Compound, Space group, System, Method, Result, experimental value
orthorhombic SbSeI, Pnma, "S substitutional on Se, 1 out of 8", PBE+D3(BJ), a 8.598 Å; b-axis lattice constant 4.104 Å; length of lattice vector c 10.39 Å; ⟨d⟩ from the doped site to its 3 NNs 2.634 Å; ΔV/V (per-atom volumes) -0.700 %, -
ZnH2O2, -, sheet, DFT-PBE, a 3.237 Å; vertical distance between the top and bottom atoms 4.005 Å, -
B1 YN, -, -, DFT-PBE, a 4.904 Å; density ρ 5.795 g/cm3; mean distance to the closest neighbouring atom 2.452 Å; average distance from Y to its 6 nearest neighbors 2.452 Å, "a = 4.88 Å (X-ray diffraction), density = 5.9 g/cm³ (cubic, theoretical density)"
CuPt-ordered In0.5Al0.5P, R3m, "Si substitutional on In, 1 out of 7", DFT-PBE, a 4.001 Å; length of lattice vector c 19.84 Å; ⟨d⟩ from the doped site to its 4 NNs 2.301 Å; ΔV/V (per-atom volumes) -2.601 %, -
rhombohedral ordered Mg0.5Cd0.5Sc2Al, R-3m, "In substitutional on Mg, 1 out of 4", DFT (LDA), a 4.791 Å; length of lattice vector c 23.49 Å; ⟨d⟩ from the doped site to its 8 NNs 2.951 Å; ΔV/V (per-atom volumes) -0.034 %, -
monoclinic ordered Ge0.125Si0.875, Pm, "P substitutional on Si (site 1 of 7), 1 out of 28", DFT (r2SCAN), a 6.341 Å; b-axis lattice constant 3.839 Å; length of lattice vector c 6.686 Å; ⟨d⟩ from the doped site to its 4 NNs 2.362 Å; ΔV/V (per-atom volumes) -0.430 %, -
cubic AlN, Fm-3m, -, DFT (r2SCAN), a 4.034 Å; density ρ 4.149 g/cm3; mean distance to the closest neighbouring atom 2.017 Å; average distance from N to its 6 nearest neighbors 2.017 Å, "a = 4.045 Å (rock-salt (B1), X-ray powder diffraction); AlN (phase not stated): density = 3.26 g/cm³ (298 K, hexagonal)"
tetragonal Ba2ZrSnO6, P4/mmm, -, DFT-PBE, a 4.213 Å; length of lattice vector c 8.355 Å; density ρ 6.500 g/cm3; mean distance to the closest neighbouring atom 2.264 Å; average distance from Zr to its 6 nearest neighbors 2.107 Å, -
WC-type NbN, P-6m2, "P substituting for N, under -0.5% of biaxial strain in the (0001) plane, 1 in 27", DFT-PBE, a 2.945 Å; length of lattice vector c 2.912 Å; ⟨d⟩ from the doped site to its 6 NNs 2.344 Å; ΔV/V (per-atom volumes) 0.806 %, -
tetragonal Co9S8, I4/mmm, "I substitutional on S (4-fold site), 1 out of 16", DFT-PBE, a 7.003 Å; length of lattice vector c 9.921 Å; ⟨d⟩ from the doped site to its 4 NNs 2.357 Å; ΔV/V (per-atom volumes) 3.765 %, -
hexagonal MoN2, P63/mmc, "Nb substitutional on Mo, 1 out of 8", DFT-PBEsol, a 2.903 Å; length of lattice vector c 7.733 Å; ⟨d⟩ from the doped site to its 6 NNs 2.107 Å; ΔV/V (per-atom volumes) 0.994 %, -
monoclinic GaAlO3, P21, "N substitutional on O (next to 1 Al and 2 Ga), N doping level: 16.7%", DFT-PBEsol, a 5.744 Å; b-axis lattice constant 5.108 Å; length of lattice vector c 5.656 Å; ⟨d⟩ from the doped site to its 3 NNs 1.888 Å; ΔV/V (per-atom volumes) 3.592 %, -
rhombohedral Mo6SnS8, R-3, "Br substitutional on S (3-fold site), 1 out of 16", DFT-PBE, a 9.281 Å; length of lattice vector c 11.58 Å; ⟨d⟩ from the doped site to its 3 NNs 2.577 Å; ΔV/V (per-atom volumes) 1.547 %, -
tetragonal SnSe2, I41/amd, "Bi substitutional on Sn, 1 out of 8", DFT-PBE, a 7.848 Å; length of lattice vector c 11.14 Å; ⟨d⟩ from the doped site to its 6 NNs 2.907 Å; ΔV/V (per-atom volumes) 1.302 %, -
hexagonal MoSeTe, P63mc, with +1% equibiaxial strain applied parallel to (0001), PBE+D3(BJ), a 3.420 Å; length of lattice vector c 13.10 Å, -
WS2, -, "Cl substitutional on S in a sheet, in-plane biaxial strain ε = -2%, substitution fraction 1/24", DFT-PBE, a 3.123 Å; vertical distance between the top and bottom atoms 3.325 Å; ⟨d⟩ from the doped site to its 3 NNs 2.519 Å; ΔA_atom/A_atom 0.000 %, -
trigonal SnO2, P3121, -, DFT-PBEsol, a 5.227 Å; length of lattice vector c 6.258 Å; density ρ 5.070 g/cm3; mean distance to the closest neighbouring atom 1.957 Å; smallest interatomic separation 1.957 Å, "SnO2 (tetragonal, P42/mnm): density = 6950 kg/m³ (293 K)"
trigonal SrCeO3, P3m1, -, DFT-PBE, a 3.859 Å; length of lattice vector c 6.077 Å; density ρ 5.842 g/cm3; mean distance to the closest neighbouring atom 2.307 Å; smallest interatomic separation 2.145 Å, SrCeO3 (monoclinic perovskite): density = 5.765 g/cm³ (theoretical density)
GaInAsSb, R3m, -, DFT-PBE, a 4.388 Å; length of lattice vector c 21.47 Å, -
Si2CGe, P3m1, "Ga substituting for Si (next to 1 Ge and 3 Si), 25% Ga", DFT-PBE, a 3.473 Å; length of lattice vector c 6.163 Å, -
cubic Rb2SbCl6, Fm-3m, "Br substitutional on Cl, 1 out of 24", DFT-PBEsol, a 10.13 Å; mean distance between the dopant and the closest atom 2.677 Å; ΔV/V (per-atom volumes) 0.893 %, -
FeN, -, "(110) film, around 9 Å in thickness", DFT-PBE, a 2.994 Å; b-axis lattice constant 4.234 Å; mean distance to the closest neighbouring atom 1.796 Å; vertical distance between the top and bottom atoms 7.602 Å, -
monoclinic Rb2TeSe4, C2/m, -, DFT (r2SCAN), a 11.15 Å; b-axis lattice constant 8.675 Å; length of lattice vector c 5.327 Å; β angle of the conventional unit cell 115.4 °, -
orthorhombic ordered Nb0.5Ta0.5Si, Pmm2, "Pb substitutional on Ta, 1 out of 8", DFT-PBEsol, a 3.198 Å; b-axis lattice constant 4.027 Å; length of lattice vector c 4.944 Å; ⟨d⟩ from the doped site to its 12 NNs 2.927 Å; ΔV/V (per-atom volumes) 1.943 %, -
γ-GaSe, R3m, -, r2SCAN+D3(BJ), a 3.754 Å; length of lattice vector c 24.07 Å; density ρ 5.042 g/cm3; mean distance to the closest neighbouring atom 2.443 Å; mean interlayer distance 8.025 Å, "a = 3.74, c = 23.86 Å (hexagonal, c = 23.86 polytype); GaSe (hexagonal, layered): density = 5.03 g/cm³"
orthorhombic ordered AlP0.25As0.75, Amm2, "C substitutional on As (site 2 of 2), C doping level: 16.7%", DFT-PBEsol, a 3.874 Å; b-axis lattice constant 7.706 Å; length of lattice vector c 10.96 Å; ⟨d⟩ from the doped site to its 4 NNs 2.018 Å; ΔV/V (per-atom volumes) -7.981 %, -
orthorhombic KMgP, Cmme, "-4.5% biaxial strain in the (110) plane, indexed on the ordered cell", DFT-PBEsol, a 5.970 Å; b-axis lattice constant 6.385 Å; length of lattice vector c 7.185 Å, -
orthorhombic CaMgSi, Pnma, -, DFT-PBEsol, a 7.391 Å; b-axis lattice constant 4.406 Å; length of lattice vector c 8.226 Å, "a = 7.441, b = 4.41, c = 8.292 Å (100 K, diffraction, on the paper's own axes)"
orthorhombic GeSc2Se2Te2, Imm2, -, DFT-PBEsol, a 5.600 Å; b-axis lattice constant 5.691 Å; length of lattice vector c 11.14 Å; density ρ 5.384 g/cm3; mean distance to the closest neighbouring atom 2.695 Å; smallest interatomic separation 2.604 Å, -
MoSSe, P-6m2, -, r2SCAN+D3(BJ), a 3.233 Å; length of lattice vector c 25.33 Å, -
In2GaAl3N6, Cm, "Zn substituting for In (site 1 of 2), 1 in 6", DFT-PBEsol, a 11.98 Å; b-axis lattice constant 3.209 Å; length of lattice vector c 7.714 Å; ⟨d⟩ from the doped site to its 4 NNs 2.033 Å; ΔV/V (per-atom volumes) -1.473 %, -
SnZrS4, P2/m, -, PBE+D3(BJ), a 5.763 Å; b-axis lattice constant 3.640 Å; length of lattice vector c 6.395 Å; density ρ 4.189 g/cm3; mean distance to the closest neighbouring atom 2.555 Å; average distance from Sn to its 6 nearest neighbors 2.584 Å, -